First-principles data

| compound | symmetry | case | experiment | method | remark | result |
|---|---|---|---|---|---|---|
| Au2Na | Fd-3m | - | - | PET-MAD-S 1.6 (machine-learned potential) | - | shear modulus (VRH average) 27.58 GPa; Young's modulus E in the Hill approximation 73.65 GPa; second-order elastic constant C11 99.38 GPa; second-order elastic constant C12 62.03 GPa; second-order elastic constant C44 35.82 GPa; ν (Hill average) 0.335 |
| La1 O3 Sb1 | P21/m | - | - | hybrid DFT (HSE06) | - | theoretical band gap 3.03 eV |
| cubic SrWO3 | - | - | - | DFT-PBEsol | - | mean atomic volume 12.5 Å³/atom |
| Cr3 O12 W1 | Pm | - | - | r2SCAN+rVV10 | - | m_e* 1.75 m_e |
| ordered ZnS0.5Se0.5 | P3m1 | +3% biaxial strain in the (0001) plane | - | DFT (r2SCAN) | - | mean atomic volume 22.1 Å³/atom |
| aluminum sulfide | R-3c | +1.5% biaxial strain in the (0001) plane | unstrained Al2S3 (P61): band gap = 4.1 eV | HSE06@PBE | - | theoretical band gap 3.41 eV |
| YO | F-43m | +2% biaxial strain in the (110) plane, other dimensions held | - | CHGNet 0.3.0 (machine-learned potential) | - | elastic strain energy 6.061 meV per atom; average in-plane stress (tensile positive) 2.960 GPa |
| Br5 Cd2 Cl1 Fe1 | P3m1 | -2.25% biaxial strain in the (0001) plane | - | rVV10 | - | mean density of states in a window of roughly ±0.2 eV centred on E_F 0.364 states/eV per atom; spin polarisation in the vicinity of the Fermi level -100 %; largest local magnetic moment (spin contribution) 3.478 Bohr magnetons; elastic strain energy 5.641 meV per atom; average in-plane stress (tensile positive) -1.542 GPa |
| Cd5 S5 Se1 Zn1 | P3m1 | - | - | DFT-PBEsol | - | mean atomic volume 24.4 Å³/atom |
| Pt3Cu | Pmmm | at 2.5 GPa | - | DFT-PBE | - | longest Cu–X distance (X = first-shell neighbor) 2.756 Å; volume change -1.109 % |
| KYPb2O6 | I-42m | - | - | MACE-MPA-0+D3(BJ) (machine-learned potential) | - | E_form -1.79 eV atom⁻¹ |
| InGaAlN3 | Cm | - | - | HSE06@PBE | - | theoretical lowest direct band-gap energy E_dir 2.329 eV |
| CdHgSTe | R3m | - | - | DFT (LDA) | without LO-TO splitting | maximum zone-center phonon frequency (no LO-TO splitting) 280 cm-1 |
| ordered PbSn2Se1.5Te1.5 | P2/m | -1.2% biaxial strain in the (001) plane | - | DFT-PBEsol | - | a 7.442 Å; b-axis lattice constant 4.314 Å; cell parameter along the c axis 10.85 Å; mass density 7.192 g cm⁻³; mean nearest-neighbour distance 3.027 Å; smallest first-neighbour distance of tellurium 3.082 Å |
| C4 Nb1 Ta2 V1 | Pmm2 | - | - | DFT (r2SCAN) | - | longest C–X distance (X = first-shell neighbor) 2.253 Å |
| Ni2 Pd2 Pt1 Si3 | Pm | on the lattice of Pd2Ni2GeSi3 | - | DFT-PBE | - | mean nearest-neighbour distance 2.340 Å; average Pt-site bond length (8 nearest neighbors) 2.607 Å |
| Sb1 Se1 Th1 | P4/nmm | - | - | DFT (r2SCAN) | - | mass density 8.890 g cm⁻³; mean nearest-neighbour distance 3.038 Å; a 4.289 Å; cell parameter along the c axis 8.788 Å; average Se-site bond length (5 nearest neighbors) 3.105 Å |
| Hf1 Se1 Te1 | - | 2D form, +3% biaxial strain in its plane | - | DFT-PBEsol | - | avg. in-plane σ_2D (tension > 0) 1.649 N/m |
| DyNi2B2 | C2/c | - | - | DFT-PBE | - | E_form -0.56 eV atom⁻¹ |
| tausonite (strontium titanate) | - | - | volume = 11.91 Å³/atom (diffraction) | RPBE | - | mean atomic volume 12.5 Å³/atom |
| ordered AlP0.5As0.5 | R3m | - | - | DFT (r2SCAN) | - | hole effective mass (harmonic mean over directions) 0.309 m_e; total energy with respect to the Cm structure 1.16 meV per atom |
| Fe4 Mn1 Ni3 Pd2 | P4mm | +2.25% uniaxial strain along [100] | - | PET-OMat-S (machine-learned potential) | - | mean atomic volume 12.6 Å³/atom |
| Cd3Zn3S4Se2 | P3m1 | - | - | Stillinger-Weber (force field) | - | second-order elastic constant C44 33.78 GPa |
| iron monosilicide | F-43m | - | FeSi (phase not stated): saturation moment per atom = 0.1 μB (5 K, disordered alloy, per Fe atom, magnetisation measurements) | DFT-PBEsol | - | net magnetization 0.51 Bohr magnetons per atom |